How well do first-principles methods describe Er2AlSi2 (Immm)?

Volume. Calculations give 19.64 Å³/atom with r2SCAN and 19.88 Å³/atom with PBE. Experiment gives 19.56 Å³/atom (diffraction).